With DFT (r2SCAN), we obtain for CuZnAs (space group P6_3mc) (under biaxial strain of +1.6% in the (11-20) plane) (remark: without LO-TO splitting) a highest Γ-point phonon frequency of 226 cm⁻¹.
Calculations on Cr3Ru (space group Immm) with SevenNet-l3i5 (machine-learned potential) (remark: without LO-TO splitting) yield a highest Γ-point phonon frequency of 303 cm⁻¹.
With DFT (LDA), we obtain for alpha-germanium(II) telluride (space group R3m) (-1% uniaxial deformation along [1-100]) (remark: without LO-TO splitting) a highest Γ-point phonon frequency of 138 cm⁻¹. As measured, unstrained GeTe (R3m) has a highest zone-centre phonon of 123 cm⁻¹ (Raman).
With HISS+SOC, we obtain for ordered PbZn1.5Cd0.5O3 (space group C2) (remark: without LO-TO splitting) a highest Γ-point phonon frequency of 621 cm⁻¹.
Calculations on Rb2SBr4 (space group I4/mmm) with DFT (LDA) (remark: without LO-TO splitting) yield a highest Γ-point phonon frequency of 247 cm⁻¹.
With SevenNet-l3i5 (machine-learned potential), we obtain for ordered HgS0.2Se0.2Te0.6 (space group R3m) (-2% uniaxial deformation along [0001]) (remark: without LO-TO splitting) a highest Γ-point phonon frequency of 222 cm⁻¹.
Calculations on MgWPd6 (space group P4/mmm) with PET-OMAD-S (machine-learned potential) (remark: without LO-TO splitting) yield a highest Γ-point phonon frequency of 254 cm⁻¹.
Calculations on ordered GaSb0.75As0.25 (space group P3m1) with DFT-PBEsol (remark: without LO-TO splitting) yield a highest Γ-point phonon frequency of 246 cm⁻¹.